NiCuAl3 (P3m1), +2.4% shear, axes [1-100] and [0001] | PBEsol | density of states within about 0.2 eV of the Fermi level: 0.199 states/eV per atom | energy relative to the unstrained cell: 2.125 meV/atom | shear stress: 2.054 GPa
In3GaTe4, sheet | LDA (remark: doubtful) | electron affinity: 4.15 eV
TaSi4Ge5 (I-4m2) | SevenNet-0 (machine-learned potential) | elastic constant C44: 10.36 GPa
molybdenum diselenide, 2D form, biaxial strain ε∥ = +2.25% | PET-OMat-S+D3(BJ) (machine-learned potential) | energy relative to the unstrained cell: 12.64 meV/atom | mean in-plane stress, positive in tension: 2.762 N/m
Bi2IBr (Cm), +4.5% shear, axes [100] and [010] | PBE+D3 | mean electron effective mass: 0.28 electron masses
KLaZr2O6 (P4/mmm) | PBEsol+U | calculated smallest direct gap: 3.192 eV
MnCoPd3Ni3 (P-4m2) | PBEsol | net magnetic moment: 1.12 μB per atom
tungsten phosphide (P-6m2) | r2SCAN | volume: 14.5 Å³ per atom [experimental value: WP (Pnma): volume = 14.39 Å³/atom (diffraction)]
La2Mn2O3Se2 (I4/mmm), spins ferromagnetic | PBE | formation energy: -2.12 eV per atom
strontium hydride (Fm-3m) | GW (G0W0 from LDA) | calculated band gap: 2.65 eV
Ruddlesden-Popper Sr2MnO4, (001)-plane biaxial strain: +0.8% | PBE | hole mass (harmonic mean over directions): 2.124 m_e | largest spin moment on one atom: 2.606 μB | energy relative to the unstrained cell: 1.134 meV/atom | mean in-plane stress, positive in tension: 1.920 GPa [experimental value: unstrained Sr2MnO4 (K2NiF4 type, I4/mmm): ordered moment = 2.42 μB (for Mn, along c, neutron diffraction)]
Hf2ZrTiO8 (P2), (001)-plane biaxial strain: -2% | PBEsol | mean in-plane stress, positive in tension: -5.520 GPa
Cd2AsI (R3m), on the lattice of Cd2AsBr | optB88-vdW (remark: doubtful: the gap is so narrow that the bands may be crossed or inverted) | calculated smallest direct gap: 0.088 eV
CdGePSb (R3m) | RPBE | density of states within about 0.2 eV of the Fermi level: 0.519 states/eV per atom | mean Fermi velocity: 3.762 10⁵ m/s
rutile-type ruthenium dioxide, (001)-plane biaxial strain: +1% | PET-OMAD-S (machine-learned potential) | volume: 10.4 Å³ per atom [experimental value: unstrained RuO2 (P42/mnm): volume = 10.46 Å³/atom (diffraction)]
YInAl2O6 (R32), cell parameters taken from LaYAl2O6 | PBEsol | lowest optical phonon at the zone centre (negative if imaginary): -110.0 cm⁻¹ | mean electronic relative permittivity: 4.555